Computed values

| Crystal | Space group | System | Functional | Remark | Result | experiment |
|---|---|---|---|---|---|---|
| Ho2Fe17C | C2/m | - | GGA-PBE | - | mean atomic volume 12.9 Å3/atom | - |
| MgZnSe2 | #156 | +1.6% biaxial strain parallel to (0001), zero out-of-plane strain | GGA-PBEsol | without LO-TO splitting | ω_max(Γ) 280 cm⁻¹ | - |
| Co | #225 | - | GGA-PBEsol | - | mean atomic volume 10.4 Å3/atom | volume 11.13 Å³/atom (diffraction) |
| Hg2SnS2Te | Imm2 | - | GGA-PBE | doubtful: it includes the strain energy of another functional's geometry | ΔEf -0.14 eV per atom | - |
| PdNiSi | #156 | under uniaxial strain of +1.5% in the [1-100] direction, other dimensions fixed | AM05+SOC | - | density of states within about 0.2 eV of the Fermi energy 0.510 states/eV per atom | - |
| Se | P3121 | +2% uniaxial strain along [11-20] | PBE+D3(BJ) | - | mean atomic volume 24.7 Å3/atom | unstrained Se (P3121): volume 26.10 Å³/atom (diffraction) |
| VSi4C5 | #156 | - | GGA-PBE | doubtful: it includes the strain energy of another functional's geometry | ΔEf -0.10 eV per atom | - |
| Mg3Zn5O8 | #156 | under uniaxial strain of +3% in the [1-100] direction, other dimensions fixed | HSE06@PBE | - | computed minimum direct band gap 2.808 eV | - |
| Y2ScAlN4 | Cm | - | GGA-PBEsol | - | computed minimum direct band gap 1.101 eV | - |
| α-Si3N4 | - | (10-10) in-plane biaxial strain of +1.6% | RPBE | - | computed bandgap 4.69 eV | unstrained Si3N4 (P31c): optical gap 5.6 eV (powder, diffuse reflectance edge) |
| IrAl3 | #25 | - | GGA-PBEsol | - | transverse elastic wave velocity in the polycrystal 2.479 km s⁻¹; elastic-constant Debye temperature TD 341.9 K | - |
| In2Ga3AlSb6 | #8 | - | GGA-PBE | - | mean atomic volume 32.2 Å3/atom | - |